Calculated properties

Q: What does HSE06 give for wurtzite AlP (P63mc)?
A: The calculated band-gap energy is 2.68 eV.
Experiment gives AlP (F-43m) a band gap of 2.45 eV (300 K, indirect).

Task: estimate the PBEsol result for TiTaW2 (No. 99).
Answer: bulk resistivity × MFP, directional mean 5.685 10⁻¹⁶ Ω m², product of resistivity and electron mean free path in the ab plane 5.153 10⁻¹⁶ Ω m², c-axis resistivity scaling figure of merit (ρ0λ) 7.163 10⁻¹⁶ Ω m², Poisson's ratio (Voigt–Reuss–Hill average) 0.347, longitudinal sound velocity vl (polycrystalline) 4.566 km/s and polycrystalline shear wave velocity 2.208 km/s

Q: What does PBEsol give for LiF (Fm-3m) (+1% biaxial strain in the (111) plane) (remark: without LO-TO splitting)?
A: The ω_max(Γ) is 301 cm-1.
When unstrained LiF (Fm-3m) is measured, the highest zone-centre phonon is 305.2 cm⁻¹.

Q: What does Stillinger-Weber (force field) give for Zn2HgSeTe2 (I-4m2) (remark: without LO-TO splitting)?
A: The ω_max(Γ) is 304 cm-1.

Task: estimate the PBE+D4 result for InGa2AlP4 (No. 115).
Answer: atomic volume 21.5 A^3/atom

Task: estimate the r2SCAN result for YSi2 (R-3m).
Answer: heat of formation -0.60 eV per atom

Task: estimate the LDA result for Mg2AgAuSb2 (No. 115).
Answer: calculated band-gap energy 0.00 eV

Q: What does LDA give for YScGaN3 (P3m1) (-2.25% biaxial strain in the (0001) plane, other dimensions held)?
A: The electron effective mass m* is 0.33 m0.

Q: What does GLLB-SC give for ScAlN2 (P4/mmm) (-1.5% uniaxial strain along [110])?
A: The harmonic mean of the directional hole effective masses is 0.409 m0.

Task: estimate the PET-OMAD-S (machine-learned potential) result for delafossite CuAlO2 (R-3m) (-0.5% biaxial strain in the (0001) plane).
Answer: atomic volume 9.8 A^3/atom
Measurements on unstrained CuAlO2 (R-3m) find a volume of 10.04 Å³/atom (diffraction).

Q: What does PBE give for B1 zirconium nitride?
A: The density of states N(E) averaged over approximately EF ± 0.2 eV is 0.337 states/eV per atom, the mean carrier speed at the Fermi energy is 10.10 10⁵ m/s, the isotropically averaged Drude plasma energy is 8.715 eV and the bulk resistivity × MFP, directional mean is 6.683 10⁻¹⁶ Ω m².
In the lab, ZrN (Fm-3m) shows a plasma energy of 8.07 eV (at room temperature, by spectroscopic ellipsometry, on an epitaxial film).

Task: estimate the LDA result for rock salt lead telluride (No. 225).
Answer: atomic volume 32.3 A^3/atom
In the lab, it shows a volume of 29.18 Å³/atom (diffraction).

Task: estimate the PBEsol result for D022 titanium trialuminide (No. 139) (at 1.5 GPa).
Answer: C13 52.59 GPa, C33 236.8 GPa, C44 102.0 GPa, Poisson's ratio (Voigt–Reuss–Hill average) 0.181, longitudinal sound velocity vl (polycrystalline) 8.385 km/s and polycrystalline shear wave velocity 5.234 km/s
When TiAl3 (I4/mmm) at ambient pressure is measured, the Poisson's ratio is 0.18. When TiAl3 (tetragonal, I4/mmm) at ambient pressure is measured, the C13 is 45.5 GPa (single crystal), the C33 is 217.5 GPa (single crystal) and the C44 is 92 GPa (single crystal).

Task: estimate the PBEsol result for K2PdC2 (P-3m1) (+0.5% uniaxial strain along [0001]).
Answer: lattice parameter a 5.087 angstrom, lattice constant c 5.251 angstrom, density ρ 2.944 g/cm³, mean nearest-neighbour (NN) spacing 2.100 angstrom, min. Pd–1NN distance 1.989 angstrom and longest Pd bond length in the first coordination shell 1.989 angstrom
In experiments on unstrained K2PdC2 (P-3m1), a = 5.106 Å (298 K, neutron powder diffraction).

Q: What does PBEsol give for anti-NiAs-type niobium nitride (+2% biaxial strain in the (0001) plane, other dimensions held)?
A: The product of resistivity and electron mean free path in the ab plane is 23.16 10⁻¹⁶ Ω m², the c-axis resistivity scaling figure of merit (ρ0λ) is 15.31 10⁻¹⁶ Ω m², the E_strain is 21.04 meV per atom and the avg. in-plane stress (+ = tension) is 15.33 GPa.

Task: estimate the PBEsol result for Y2AlN3 (No. 164).
Answer: polycrystalline shear modulus in the Voigt-Reuss-Hill approximation 96.86 GPa, Hill Young's modulus EH 247.7 GPa, C11 320.9 GPa, C12 136.2 GPa and C13 96.69 GPa

Q: What does PBEsol give for ZB gallium arsenide?
A: The atomic volume is 22.7 A^3/atom.
When it is measured, the volume is 22.59 Å³/atom (diffraction).

Q: What does rSCAN give for MoWC2 (No. 164)?
A: The atomic volume is 10.5 A^3/atom.

Task: estimate the PW91 result for rutile germanium dioxide (No. 136) (+1.5% biaxial strain in the (001) plane, other dimensions held).
Answer: calculated band-gap energy 1.27 eV
Measurements on unstrained GeO2 (rutile, P42/mnm) find a band gap of 4.68 eV.

Q: What does SCAN give for fcc lanthanum?
A: The calculated band-gap energy is 0.00 eV.
In the lab, it shows a band gap of 0 eV (fcc, a metal, no gap).

Q: What does PBEsol on HSE06 bands+SOC give for antifluorite lithium selenide (+1.5% biaxial strain in the (001) plane)?
A: The isotropically averaged electron mobility μe at 300 K is 113.1 cm²/Vs, the 300 K electron mobility averaged within the strain plane is 127.5 cm²/Vs and the μe,⊥(300 K) along the strain-plane normal is 84.39 cm²/Vs.

Task: estimate the PBE result for ScInN2 (No. 160).
Answer: electron effective mass m* 0.20 m0

Task: estimate the PBEsol result for sphalerite zinc telluride (at 4 GPa).
Answer: lattice parameter a 5.937 angstrom, density ρ 6.127 g/cm³, mean nearest-neighbour (NN) spacing 2.571 angstrom, min. Te–1NN distance 2.571 angstrom, longest Te bond length in the first coordination shell 2.571 angstrom and relative volume variation -6.196 %
When ZnTe (cubic, F-43m) at ambient pressure is measured, a = 6.103 Å. When ZnTe (sphalerite type, F-43m) at ambient pressure is measured, the density is 5.641 g/cm³ (298 K, X-ray diffraction).

Task: estimate the GFN1-xTB (tight binding) result for zinc blende boron phosphide (No. 216) (+3% biaxial strain in the (001) plane).
Answer: E_strain 21.57 meV per atom and avg. in-plane stress (+ = tension) 9.234 GPa

Q: What does PET-OMat-S (machine-learned potential) give for BaMg2Sb2 (No. 164) (at 1.5 GPa)?
A: The direction-averaged lattice contribution to the thermal conductivity at 300 K is 5.808 W m-1 K-1, the phonon thermal conductivity κph in the plane normal to c at 300 K is 5.722 W m-1 K-1, the c-axis component of the lattice thermal conductivity tensor at 300 K is 5.979 W m-1 K-1 and the mean phonon thermal conductivity κph at 300 K, excluding phonon-isotope scattering is 5.905 W m-1 K-1.

Task: estimate the PET-OMAD-S (machine-learned potential) result for NaMgAs (No. 129).
Answer: C44 13.67 GPa, Poisson's ratio (Voigt–Reuss–Hill average) 0.257, longitudinal sound velocity vl (polycrystalline) 4.385 km/s, polycrystalline shear wave velocity 2.506 km/s and Debye temperature from elastic constants 292.5 K

Q: What does LDA give for TiSiO4 (titanium orthosilicate) (No. 216)?
A: The electron effective mass m* is 3.28 m0.

Q: What does PBEsol give for anatase titanium dioxide?
A: The C33 is 192.4 GPa, the C44 is 45.28 GPa, the Poisson's ratio (Voigt–Reuss–Hill average) is 0.364, the longitudinal sound velocity vl (polycrystalline) is 8.272 km/s, the polycrystalline shear wave velocity is 3.830 km/s and the Debye temperature from elastic constants is 571.6 K.
Experiment gives TiO2 (phase not stated) a Poisson's ratio of 0.28 (polycrystal, 298 K) and a longitudinal speed of sound of 9.26 km/s (298 K). Experiment gives TiO2 (rutile, P42/mnm) a transverse speed of sound of 5.04 km/s (isotropic polycrystalline average) and a Debye temperature of 781 K (from elastic constants, averaged acoustic velocities).

Q: What does PBEsol give for AuCu3-type Pd3Mg?
A: The atomic volume is 14.9 A^3/atom.

Q: What does r2SCAN give for Zr3Si (Pm-3m)?
A: The atomic volume is 19.9 A^3/atom.

Task: estimate the optB88-vdW result for graphite (carbon) (No. 194) (-0.5% biaxial strain in the (0001) plane).
Answer: atomic volume 8.7 A^3/atom
In experiments on unstrained C (P63/mmc), the volume is 8.82 Å³/atom (diffraction).

Task: estimate the mBJ result for alpha-sodium cobalt oxide (+1% biaxial strain in the (0001) plane) (remark: doubtful).
Answer: harmonic mean of the directional hole effective masses 3.617 m0